DFT results

rhombohedral Nb2PTe2 in #166
functional: r2SCAN+rVV10
formation energy: -0.74 eV/atom

tetragonal LaRh2Sb2 in #129
functional: DFT-r2SCAN
formation energy: -0.94 eV/atom

PtGe4S4 in I-4
functional: DFT-r2SCAN
formation energy: -0.20 eV/atom

cubic MgCuIn in #216
functional: DFT-r2SCAN
formation energy: -0.09 eV/atom

rhombohedral PdTe in #166
functional: r2SCAN+rVV10
formation energy: -0.26 eV/atom
measured: PdTe (P63/mmc): formation enthalpy -9 kcal/mol (298 K)

alpha-BaSn(PO4)2
functional: DFT-r2SCAN
formation energy: -2.59 eV/atom

tetragonal KIO2F2 in #81
functional: DFT-r2SCAN
formation energy: -1.54 eV/atom
measured: KIO2F2 (Pca21): formation enthalpy -876.6 kJ/mol (single crystal, 298 K)

tetragonal Rh3Sn4 in #88
functional: DFT-r2SCAN
formation energy: -0.41 eV/atom

tetragonal Na5PrW4O16 in #88
functional: DFT-r2SCAN
formation energy: -2.49 eV/atom

monoclinic Na2PdF4 in #14
functional: r2SCAN+rVV10
formation energy: -2.35 eV/atom

fluorite-type SrCl2 in Fm-3m
functional: DFT-r2SCAN
formation energy: -2.85 eV/atom
measured: formation enthalpy -828 kJ/mol (standard enthalpy, from Born-Haber cycle data)

KReO4 in I41/a
functional: DFT-r2SCAN
formation energy: -2.05 eV/atom
measured: formation enthalpy -1104 kJ/mol (298.15 K)

cubic LuNb3H8 in #221
functional: DFT-PBE
formation energy: -0.31 eV/atom

ε-Fe2O3
functional: r2SCAN+U
formation energy: -1.67 eV/atom
measured: formation enthalpy -797.9 kJ/mol (acid solution calorimetry)

tetragonal LiTl4GaO4 in #82
functional: DFT-r2SCAN
formation energy: -1.17 eV/atom

monoclinic YZr2S4 in #12
functional: DFT-r2SCAN
formation energy: -2.00 eV/atom

tetragonal Li2SrCd2 in #139
functional: r2SCAN+rVV10
formation energy: -0.19 eV/atom

monoclinic Ca5Si2N6 in #12
functional: DFT-r2SCAN
formation energy: -1.35 eV/atom

tetragonal RbCl5 in #139
functional: r2SCAN+rVV10
formation energy: -0.89 eV/atom

TlVO2F2 in Ama2
functional: DFT-r2SCAN
formation energy: -2.47 eV/atom

trigonal CaMn2Sb2 in #164
functional: r2SCAN+rVV10
formation energy: -0.62 eV/atom

rhombohedral PbF3 in #148
functional: DFT-PBEsol
formation energy: -2.09 eV/atom

tetragonal PbBrF in #129
functional: r2SCAN+rVV10
formation energy: -1.88 eV/atom

NaPtGe in Pnma
functional: DFT-r2SCAN
formation energy: -0.52 eV/atom

orthorhombic Hg(NH2)Cl in #51
functional: vdW-DF3-opt2
formation energy: -0.41 eV/atom

beta-NbPt3
functional: DFT-r2SCAN
formation energy: -0.72 eV/atom

Mg2CuZn3 in P63/mmc
functional: DFT-r2SCAN
formation energy: -0.18 eV/atom

rhombohedral Cs2Pb2O3 in #166
functional: r2SCAN+rVV10
formation energy: -1.42 eV/atom

orthorhombic Ra3Al2Si2 in #71
functional: DFT-r2SCAN
formation energy: -0.32 eV/atom

orthorhombic TiGa2 in #63
functional: DFT-r2SCAN
formation energy: -0.40 eV/atom

orthorhombic YSeBr in #59
functional: r2SCAN+D4
formation energy: -2.18 eV/atom

BaSrMg2Rh in Pmmn
functional: DFT-r2SCAN
formation energy: -0.26 eV/atom